Computed values

With N12, we obtain for trigonal Ir2Ni [P-3m1] (-0.75% biaxial strain parallel to (11-20)) a density of states within about 0.2 eV of the Fermi level of 1.260 states/eV per atom, a mean Fermi velocity of 4.043 10⁵ m/s, an energy relative to the unstrained cell of 2.982 meV/atom and a mean in-plane stress, positive in tension of -4.765 GPa. Calculations on L10 AuCu [P4/mmm] (+1.6% [110] uniaxial strain, lateral dimensions fixed) with HSE06 yield a density of states within about 0.2 eV of the Fermi level of 0.246 states/eV per atom. Calculations on monoclinic Co2AgNi5 [P2] with r2SCAN yield a density of states within about 0.2 eV of the Fermi level of 0.952 states/eV per atom, a spin polarisation near the Fermi level of -71.59 % and a largest spin moment on one atom of 2.007 μB. With r2SCAN, we obtain for tetragonal La2RhIn4Pb2 [I4/mmm] an elastic constant C33 of 125.4 GPa, an elastic constant C44 of 21.84 GPa, a Poisson's ratio (Hill average) of 0.286, a longitudinal speed of sound in a polycrystal of 3.528 km/s, a transverse speed of sound in a polycrystal of 1.933 km/s and an elastic Debye temperature of 213.8 K. Calculations on trigonal Ba3As2S8 [P-3m1] (+1.5% biaxial strain parallel to (0001)) with DD-r²SCANH yield an onset of strong absorption (10 per μm) of 4.372 eV, a reflectance at 589 nm of 14.73 %, a refractive index at 589 nm of 2.246, an extinction coefficient at 589 nm of 0.000, a refractive index at 193 nm of 2.919 and an extinction coefficient at 193 nm of 1.021. With PET-OMat-S (machine-learned potential), we obtain for trigonal NiCuAl4 [P3m1] (-1% biaxial strain parallel to (10-10)) a volume of 14 Å³/atom. With WC+SOC, we obtain for monoclinic SrCa4MgO6 [C2/m] a calculated smallest direct gap of 3.971 eV. With PET-OMAD-S (machine-learned potential), we obtain for hexagonal Ba5Ga5Cd [P-6m2] an elastic constant C44 of 13.48 GPa, a Poisson's ratio (Hill average) of 0.241, a longitudinal speed of sound in a polycrystal of 2.885 km/s, a transverse speed of sound in a polycrystal of 1.686 km/s and an elastic Debye temperature of 178.9 K. Calculations on GeS2 [Ibam] with PBEsol yield a hole mass (harmonic mean over directions) of 2.052 m_e. Calculations on rhombohedral RbIrF6 [R-3m] (in the KIrF6 lattice) with PBEsol yield a reflectance at 589 nm of 10.67 %, a refractive index at 589 nm of 1.970, an extinction coefficient at 589 nm of 0.001, a refractive index at 193 nm of 2.312 and an extinction coefficient at 193 nm of 0.316. With RPA@r²SCAN, we obtain for cubic AgSnSb [F-43m] an energy of formation of 0.1 eV/atom. Calculations on orthorhombic HfZr6In [Cmmm] (Cmmm ordering) with PET-OMat-S (machine-learned potential) yield a transverse speed of sound in a polycrystal of 2.059 km/s and an elastic Debye temperature of 242.0 K. With r2SCAN, we obtain for trigonal Hg3Zn5S7Se [P3m1] a mean electron mass of 0.13 m_e. With PET-OMat-S (machine-learned potential), we obtain for cubic Gd3FeIn [Pm-3m] a longitudinal speed of sound in a polycrystal of 2.623 km/s, a transverse speed of sound in a polycrystal of 1.236 km/s and an elastic Debye temperature of 137.1 K. Calculations on orthorhombic Cu8GaGe2 [Immm] with PBEsol yield an elastic Debye temperature of 311.6 K. Calculations on tetragonal YHg2Ga2 [I4/mmm] (in the YZn2Ga2 lattice) with r2SCAN yield a density of states within about 0.2 eV of the Fermi level of 0.240 states/eV per atom. With LDA, we obtain for cubic Al [Fm-3m] (+3.38% shear deformation between [001] and [110]) a density of states within about 0.2 eV of the Fermi level of 0.371 states/eV per atom, a mean Fermi velocity of 14.95 10⁵ m/s, an energy relative to the unstrained cell of 2.860 meV/atom and a shear stress of 1.897 GPa. With r²SCAN+rVV10, we obtain for monoclinic HfNbSe3Te [Pm] a volume of 25 Å³/atom. With r2SCAN, we obtain for hexagonal Ba2SrCl6 [P-62m] an elastic constant C13 of 26.47 GPa, an elastic constant C33 of 56.79 GPa, an elastic constant C44 of 20.59 GPa, a Poisson's ratio (Hill average) of 0.300, a longitudinal speed of sound in a polycrystal of 4.082 km/s and a transverse speed of sound in a polycrystal of 2.180 km/s. Calculations on tetragonal La2HfRh4Sn3 [P-4m2] with PBEsol yield an energy of formation of -0.8 eV/atom. With r2SCAN, we obtain for rhombohedral Mg2Cd2S3Se [R3m] (in the Mg2Zn2S3Se lattice) an onset of strong absorption (10 per μm) of 4.189 eV, a reflectance at 589 nm of 16.13 %, a refractive index at 589 nm of 2.342, an extinction coefficient at 589 nm of 0.000, a refractive index at 193 nm of 2.713 and an extinction coefficient at 193 nm of 1.490. With mBEEF, we obtain for monoclinic KC2N2I [C2/m] (uniaxially strained by +2% along [010]) a uniaxial stress, positive in tension of 0.173 GPa. With PET-OMAD-S (machine-learned potential), we obtain for ZrNbSi2Sb2 [P4mm] (on the lattice of ZrNbSi2As2) a bulk modulus of 209 GPa. With LDA, we obtain for tetragonal Mo3B2 [P4/mbm] a density of states within about 0.2 eV of the Fermi level of 0.503 states/eV per atom. With HSE06, we obtain for triclinic Pd2Si5GeP4 [P1] (uniaxially strained by -1.5% along [010]) a volume of 17 Å³/atom. Calculations on monoclinic C4H10Cl2N10Zn [C2/c] with r²SCAN+D3(BJ) (remark: doubtful) yield a hole mass (harmonic mean over directions) of 8.162 m_e. Calculations on tetragonal MnFePtNi5 [P4/mmm] with EV93 yield a net moment of 1.2 μB/atom. With OFR2, we obtain for monoclinic Co4Ni3Pd [P2/m] (remark: doubtful: it includes the strain energy of another functional's geometry) an energy of formation of 0.1 eV/atom. Calculations on WVS4 [Cm] with r²SCAN+rVV10 (remark: doubtful: it includes the strain energy of another functional's geometry) yield an energy of formation of -1.0 eV/atom. With HSE06, we obtain for hexagonal YHf3N4 [P63/mmc] (remark: without LO-TO splitting) a top optical phonon of 541 cm-1. With vdW-DF2, we obtain for trigonal Mo2VSe2Te4 [P3m1] (-1% biaxial strain parallel to (0001)) a largest spin moment on one atom of 1.143 μB, an energy relative to the unstrained cell of 2.055 meV/atom and a mean in-plane stress, positive in tension of -1.180 GPa. With r²SCAN+D3(BJ), we obtain for C2H8FN4O4P [Cc] (-2.4% uniaxial strain along [001]) a volume of 9 Å³/atom. When unstrained C2H8FN4O4P (Cc) is measured, the volume is 9.40 Å³/atom (120 K, diffraction).